Computed values

A (010) film of Cr2O3 (about 8 Å thick, with Mn for the outermost Cr) was studied in PBEsol, where its mean nearest-neighbour (NN) spacing equals 1.944 Å, its vertical distance between the top and bottom atoms equals 6.424 Å and its substituent–host nearest-neighbor distance in the film equals 1.888 Å.
Within HSE06, Pt replacing Cu in MgLaCu2Si2 [#12] (1 in every 8 substituted) is found to have a density of states within about 0.4 eV of the Fermi energy of 0.299 states/eV per atom.
L21 YAu2In(110) (slab thickness = 4.9 Å) was studied in PBEsol (remark: doubtful), where its density of states within about 0.2 eV of the Fermi energy equals 0.601 states/eV per atom.
MgAg2SiTe4 [#121] was studied in PET-OMAD-S (machine-learned potential), where its elastic modulus C44 equals 19.00 GPa, its ν (Hill average) equals 0.337, its v_L (polycrystal) equals 3.507 km s⁻¹, its aggregate shear-wave velocity V_S equals 1.739 km s⁻¹ and its Θ_D (elastic) equals 185.8 K.
Within PBEsol, CsRbK2Pd2Te4 [#5] is found to have a directionally averaged hole effective mass (harmonic mean) of 0.498 m0.
CsMgInAs2(010) [#12] (slab thickness = 6.6 Å) was studied in r2SCAN, where its surface energy per unit area equals 0.53 J/m2.
Within HISS, Ti2Ni3Cu3 [#155] is found to have a density of states within about 0.2 eV of the Fermi energy of 0.308 states/eV per atom.
Within HSE06, Ta5Mo2 [R-3m] is found to have a calculated E_g of 0.00 eV.
B27 iron monoboride was studied in PET-OMat-S (machine-learned potential), where its average volume per atom equals 8.0 A^3/atom. Experimentally, FeB (Pnma) has a volume of 8.23 Å³/atom (300 K, diffraction).
Within HSE06, Zr2Ni2GaSb [#122] is found to have an average volume per atom of 17.8 A^3/atom.
In2Sb2SeS [Pm] was studied in PET-MAD-S 1.6+D3(BJ) (machine-learned potential), where its average volume per atom equals 31.4 A^3/atom.
Within MACE-MPA-0 (machine-learned potential), Ba4Mg4Si3Ge [#6] is found to have an aggregate shear-wave velocity V_S of 2.144 km s⁻¹ and a Θ_D (elastic) of 233.5 K.
Within r2SCAN, Pd5Zn2Si [Pbam] is found to have a density of states within about 0.4 eV of the Fermi energy of 0.271 states/eV per atom.
A sheet of InSiTe3 [P-31m] (2 layers) was studied in PBEsol+D3, where its directionally averaged hole effective mass (harmonic mean) equals 0.284 m0.
Within r2SCAN+rVV10, a neutral F vacancy in CoS2O6F2 [P-3] (33-atom cell) is found to have a total spin magnetic moment of the cell of 10 Bohr magnetons and a largest single-site spin moment (m_max) of 2.704 Bohr magnetons.
Within PET-MAD-S 1.6 (machine-learned potential), InAl3N2P2 [#156] is found to have a lowest q = 0 optical phonon frequency ν_opt (minus sign if imaginary) of 65.64 1/cm.